## Ba₂BiNbO₆ [P4/mmm]
GGA-PBE results
stiffness matrix element C33: 208.8 GPa
stiffness matrix element C44: 41.14 GPa

## ordered Mg₀.₅Zn₀.₅O [R3m], +2.4% equibiaxial strain in (0001)
PBE0 results
calculated direct band gap: 3.991 eV
observed: Mg0.5Zn0.5O (alloy, P63mc): band gap = 4.5 eV (film)

## ordered CuIn₀.₅Ga₀.₅S₂ [I4̄], -1.5% equibiaxial strain in (001)
PBEsol+D3(BJ)+SOC results
calculated direct band gap: 0.257 eV

## fcc metallic silver
rev-vdW-DF2 results
density of states N(E) averaged over approximately EF ± 0.2 eV: 0.268 states/eV per atom
average electron speed at the Fermi level: 14.11 10⁵ m/s
G_VRH: 31.00 GPa
Hill Young's modulus EH: 84.67 GPa
stiffness matrix element C11: 126.9 GPa
stiffness matrix element C12: 94.08 GPa
observed: shear modulus = 29.5 GPa, Young's modulus = 80 GPa (fcc, 293 K), C11 = 119 GPa (single crystal), C12 = 93.4 GPa (single crystal, 293 K)

## hexagonal mercury oxide
DFT-LDA results
remark: doubtful: it includes the strain energy of another functional's geometry
ΔEf: -0.5 eV/atom
observed: formation enthalpy = -90.5 kJ/mol (yellow, hexagonal)

## rutile magnesium difluoride [P4₂/mnm], +3% (001) biaxial strain, out-of-plane dimension fixed
GGA-PBE results
lowest zone-center optical phonon frequency (negative if imaginary): 109.2 cm^-1
average high-frequency dielectric constant: 1.959
observed: unstrained MgF2 (rutile, P42/mnm): electronic permittivity = 1.9

## Au₈O₃S [P4̄2m]
GGA-PBEsol results
density: 12.36 g/cm^3
average nearest-neighbor distance: 2.054 angstrom
unit-cell parameter a: 4.771 angstrom
unit cell dimension c: 9.778 angstrom
Au-site bond distance averaged over the first neighbor shell: 2.039 angstrom

## CdZnSSe [Pmm2], -0.8% biaxial strain in the (001) plane
HSE06@PBE results
calculated bandgap energy: 1.8 eV
observed: Cd0.5Zn0.5S0.5Se0.5 (wurtzite, P63mc): band gap = 2.43 eV (film, 300 K, optical transmission)

## carbon [R3̄m], +1.2% equibiaxial strain in (0001)
rev-vdW-DF2 results
energy difference ΔE with respect to the unstrained lattice: 9.340 meV/atom
half-trace of the in-plane stress tensor (compression negative): 13.66 GPa

## HgMg₂S₃ [P6₃mc]
GGA-PBE results
unit-cell parameter a: 4.102 angstrom
unit cell dimension c: 20.03 angstrom
density: 3.930 g/cm^3
average nearest-neighbor distance: 2.487 angstrom

## NaLaMn2O6 [P4/mmm], spins alternating (001) planes
GGA-PBEsol results
remark: doubtful: the gap is so narrow that the bands may be crossed or inverted
calculated bandgap energy: 0.1 eV

## CdMnTe2 [Pmn21]
GGA-PBE results
remark: not the ground state
maximum local spin moment: 4.193 μ_B

## ordered Hf₀.₂₅Ti₀.₇₅O₂ [Immm], +1.5% [010] uniaxial strain, lateral dimensions fixed
GGA-PBE results
average nearest-neighbor distance: 1.977 angstrom
smallest first-neighbour distance of oxygen: 1.961 angstrom
longest O–neighbour distance in the first coordination sphere: 2.087 angstrom

## Hf₂TiGeO₈ [Cm], +1% equibiaxial strain in (001)
HSEsol results
calculated direct band gap: 4.632 eV

## Ni7Si4 [P-6m2]
GGA-PBEsol results
ΔEf: -0.6 eV/atom

## LaTiAsO₆ [P312]
RPBE results
calculated bandgap energy: 2.7 eV